DFT results

PbGe$_6$Si in P3m1, no. 156
functional: PET-MAD-S 1.6 (machine-learned potential)
bulk modulus K: 57 GPa

PbB$_2$SnO$_6$ in R$\bar{3}$, no. 148, +3% uniaxial deformation along [0001]
functional: HSE06
theoretical bandgap energy: 4.98 eV

C2InSiV4 in P-6m2
functional: PBEsol
average volume per atom: 12.0 Å³/atom

WC-type zirconium monotelluride
functional: PBEsol
density of states N(E) averaged over approximately E$_F$ ± 0.2 eV: 0.142 states/eV per atom
G$_H$: 62.80 GPa
E$_{VRH}$: 157.2 GPa
stiffness matrix element C11: 144.4 GPa
stiffness matrix element C12: 63.03 GPa
stiffness matrix element C13: 89.39 GPa

CaMg$_2$Se$_3$ in Immm, no. 71
functional: PET-OMAD-S (machine-learned potential)
average volume per atom: 21.9 Å³/atom

ScPt$_2$Zn$_3$ in P6/mmm, no. 191, (0001) biaxial strain, ε$_∥$ = +1%, ε$_⊥$ = 0
functional: HSE06
density of states N(E) averaged over approximately E$_F$ ± 0.2 eV: 0.502 states/eV per atom
strain-induced change in total energy: 2.821 meV/atom
average in-plane normal stress (+ tensile, − compressive): 2.695 GPa

HfZr$_2$SiC$_4$ in P3m1, no. 156, (11$\bar{2}$0) biaxial strain, ε$_∥$ = +1.5%, ε$_⊥$ = 0
functional: SevenNet-l3i5+D3(BJ) (machine-learned potential)
strain-induced change in total energy: 6.973 meV/atom
average in-plane normal stress (+ tensile, − compressive): 4.954 GPa

ordered Hf$_{0.5}$Ti$_{1.5}$N in Amm2, no. 38
functional: SevenNet-l3i5 (machine-learned potential)
remark: without LO-TO splitting
maximum zone-center phonon frequency (no LO-TO splitting): 475 1/cm

scandium aluminate (ScAlO$_3$) in P2$_1$/m, no. 11, (100) biaxial strain, ε$_∥$ = +3%, ε$_⊥$ = 0
functional: PBEsol
average in-plane normal stress (+ tensile, − compressive): 9.671 GPa

GeSc$_2$STe$_3$ in R3m, no. 160
functional: rVV10
frequency of the lowest Γ-point optical mode (negative values denote imaginary frequencies): 33.03 1/cm

BaAgBiSe$_3$ in P2$_1$/m, no. 11
functional: PBEsol
G$_H$: 21.29 GPa
E$_{VRH}$: 54.33 GPa
ν (Hill average): 0.276
aggregate compressional wave velocity V$_P$: 3.175 km s⁻¹
transverse sound velocity v$_t$ of the polycrystalline aggregate: 1.767 km s⁻¹

K2HfTeO6 in Fm-3m
functional: SevenNet-0 (machine-learned potential)
formation energy per atom: -2.12 eV atom⁻¹

LaPd$_2$SbAs in Cmcm, no. 63
functional: HISS
theoretical bandgap energy: 0.00 eV

θ-MnN in I4/mmm, +3% uniaxial strain along [110], other dimensions held
functional: EV93
density of states N(E) averaged over approximately E$_F$ ± 0.4 eV: 0.354 states/eV per atom
maximum spin magnetic moment on a single atom: 3.443 μB
lab value: unstrained MnN (theta-MnN, tetragonally distorted NaCl type, I4/mmm): ordered moment 3.3 μB (for Mn, 300 K, neutron powder diffraction)

ordered Rb$_{1.5}$K$_{0.5}$Se in P$\bar{4}$m2, no. 115
functional: PET-OMat-S (machine-learned potential)
bulk modulus K: 14 GPa

Al$_5$N$_2$P$_2$As in Imm2, no. 44
functional: PBEsol
G$_H$: 59.01 GPa
E$_{VRH}$: 151.1 GPa
ν (Hill average): 0.280
empirical-model Hv: 8.910 GPa
aggregate compressional wave velocity V$_P$: 7.882 km s⁻¹

YV$_2$Ga$_2$ in I4/mmm, no. 139, at a pressure of 15 GPa
functional: HSE06
theoretical bandgap energy: 0.00 eV

Rb$_2$SeBr$_4$I$_2$ in C2/m, no. 12
functional: MACE-MPA-0 (machine-learned potential)
formation energy per atom: -1.01 eV atom⁻¹

CdLaYAl in F$\bar{4}$3m, no. 216
functional: r2SCAN
density of states N(E) averaged over approximately E$_F$ ± 0.2 eV: 0.709 states/eV per atom
mean carrier speed at the Fermi energy: 3.428 10⁵ m/s

AgCu$_2$AsTe$_4$ in I$\bar{4}$2m, no. 121, (001) plane strained biaxially by -0.8%
functional: r2SCAN
average volume per atom: 27.9 Å³/atom

CaBiO3 in R3
functional: AM05
⟨ε$_∞$⟩: 5.092
n$_{avg}$ (long-wavelength limit, mean over directions): 2.257
birefringence n$_∥$ − n$_⊥$ relative to the optic axis: -0.013

titanium orthosilicate (TiSiO$_4$) in Cmmm, no. 65
functional: GW (G₀W₀@HSE06)
theoretical minimum direct band gap: 3.270 eV

ZrMoSe$_3$Te in P3m1, no. 156, under +3% shear between [1$\bar{1}$00] and [0001]
functional: r²SCAN+rVV10
density of states N(E) averaged over approximately E$_F$ ± 0.2 eV: 0.332 states/eV per atom
strain-induced change in total energy: 0.621 meV/atom
σ$_{shear}$: 0.276 GPa

distrontium cuprate (Sr$_2$CuO$_3$) in Immm, no. 71, (010) plane strained biaxially by -1%
functional: r2SCAN
distance from copper to the furthest atom in its first coordination sphere: 1.978 Å
strain perpendicular to the (010) plane: 0.664 %